Simulation summary

According to MACE-MPA-0 (machine-learned potential), CMgSeSn [No. 160] (remark: without LO-TO splitting) has a highest zone-center phonon of 584 cm-1.
According to PET-MAD-S 1.6 (machine-learned potential), I2KTl [No. 164] (remark: without LO-TO splitting) has a highest zone-center phonon of 118 cm-1.
According to DFT-PBE, HfLi2NiS4 [No. 10] (remark: without LO-TO splitting) has a highest zone-center phonon of 398 cm-1.
According to DFT (LDA), niccolite (nickel arsenide) (remark: without LO-TO splitting) has a highest zone-center phonon of 314 cm-1.
According to DFT (LDA), a sheet of platinum dioxide (+1.6% in-plane biaxial strain) (remark: without LO-TO splitting) has a highest zone-center phonon of 571 cm-1.
According to DFT-PBEsol, HgZnSe2 [P3m1] (+3% shear strain between [11-20] and [1-100]) (remark: without LO-TO splitting) has a highest zone-center phonon of 207 cm-1.
According to GFN1-xTB (tight binding), B4GaN3P2 [No. 160] (remark: without LO-TO splitting) has a highest zone-center phonon of 1033 cm-1.
At the SevenNet-l3i5 (machine-learned potential) level, NbWO5 [I4mm] (remark: without LO-TO splitting) shows a highest zone-center phonon of 800 cm-1.
At the EAM (force field) level, purple plague (AuAl2) [Fm-3m] (-1.6% uniaxial strain along [001]) (remark: without LO-TO splitting) shows a highest zone-center phonon of 199 cm-1.
According to PET-OMat-S (machine-learned potential), L12 In3Sc (under uniaxial strain of -3.6% in the [111] direction) (remark: without LO-TO splitting) has a highest zone-center phonon of 193 cm-1.
At the DFT-r2SCAN level, LaSO [Cmce] (+0.75% uniaxial strain along [100]) (remark: without LO-TO splitting) shows a highest zone-center phonon of 503 cm-1. In the lab, unstrained LaSO (Cmce) shows a highest zone-centre phonon of 498 cm⁻¹ (powder, Raman).
According to DFT-r2SCAN, zinc-blende cadmium telluride [No. 216] (remark: without LO-TO splitting) has a highest zone-center phonon of 137 cm-1. When CdTe (F-43m) is measured, the highest zone-centre phonon is 141 cm⁻¹ (Raman scattering).
At the DFT-PBEsol level, PtRu [No. 123] (cell parameters taken from FeRu) (remark: without LO-TO splitting) shows a highest zone-center phonon of 342 cm-1.
According to DFT-PBE, F4InNa [No. 166] (remark: without LO-TO splitting) has a highest zone-center phonon of 440 cm-1.
According to DFT-r2SCAN, epsilon-iron monosilicide [No. 198] ((001) plane strained biaxially by +1.6%) (remark: without LO-TO splitting) has a highest zone-center phonon of 478 cm-1. Measurements on unstrained FeSi (cubic B20, P213) find a highest zone-centre phonon of 454 cm⁻¹ (single crystal, 4 K, far-infrared reflectivity).
According to DFT-PBEsol, lanthanum digermanide [No. 191] (remark: without LO-TO splitting) has a highest zone-center phonon of 198 cm-1.
At the DFT-PBE level, ordered In0.5Al0.5Sb [No. 115] (under 4 GPa pressure) (remark: without LO-TO splitting) shows a highest zone-center phonon of 325 cm-1.
According to PET-OMat-S (machine-learned potential), a sheet of SbTe2 (remark: without LO-TO splitting) has a highest zone-center phonon of 189 cm-1.
According to DFT-r2SCAN, trigonal tellurium (under uniaxial strain of +2.4% in the [1-100] direction) (remark: without LO-TO splitting) has a highest zone-center phonon of 145 cm-1. When unstrained Te (P3221) is measured, the highest zone-centre phonon is 142 cm⁻¹ (Raman).
At the PET-MAD-S 1.6 (machine-learned potential) level, Ge2PbSi [No. 160] (remark: without LO-TO splitting) shows a highest zone-center phonon of 371 cm-1.
At the PET-MAD-S 1.6 (machine-learned potential) level, As4V3W [No. 164] (remark: without LO-TO splitting) shows a highest zone-center phonon of 345 cm-1.
According to PET-OMat-S (machine-learned potential), C3Si2Sn [No. 186] (remark: without LO-TO splitting) has a highest zone-center phonon of 894 cm-1.
According to DFT-PBEsol, HfZrSi2O8 [P-4m2] (remark: without LO-TO splitting) has a highest zone-center phonon of 867 cm-1. As measured, HfZrSi2O8 (alloy, I41/amd) has a highest zone-centre phonon of 1014 cm⁻¹ (Raman spectroscopy).
According to PET-OMat-S (machine-learned potential), CGe3Nb2Si2 [No. 42] (remark: without LO-TO splitting) has a highest zone-center phonon of 743 cm-1.